First-principles data

cubic Co (cobalt metal) [Fm-3m] was studied in DFT (PBE), where its lattice constant a equals 3.528 Å, its density equals 8.911 g/cm³, its mean distance to the nearest neighbour equals 2.495 Å, its shortest distance from Co to its first shell of neighbours equals 2.495 Å and its longest distance from Co to its first shell of neighbours equals 2.495 Å. In the lab, it shows a = 3.54 Å and a density of 8.79 g/cm³ (cubic, X-ray).
α-disodium disulfide [P-62m] (P = 0.5 GPa) was studied in DFT-LDA, where its volume equals 21 Å³/atom. In experiments on NaS (R-3m) at ambient pressure, the volume is 26.23 Å³/atom (diffraction).
Within DFT (PBE), BN [F-43m] (-1.2% uniaxial strain along [110]) is found to have a lowest optical phonon at the zone centre (negative if imaginary) of 1023 cm⁻¹ and a mean electronic relative permittivity of 4.606. When unstrained BN (cubic, F-43m) is measured, the electronic permittivity is 4.5 (300 K).
Within RPBE, Ge [Fm-3m] is found to have a density of states at the Fermi level of 0.474 states/eV per atom and a mean Fermi velocity of 15.47 10⁵ m/s.
Within r2SCAN meta-GGA, cubic LaO (lanthanum monoxide) [Fm-3m] is found to have a bulk modulus of 135 GPa.
tetragonal HfZrO4 (hafnium zirconate) [I-4m2] was studied in DFT (PBEsol), where its computed smallest direct gap equals 4.217 eV.
Within DFT-LDA, orthorhombic CuCo [Cmmm] is found to have a volume of 11 Å³/atom.
tetragonal PbBaCs2Cl6 [P4/mmm] was studied in PBE+D3, where its formation energy equals -2.1 eV/atom.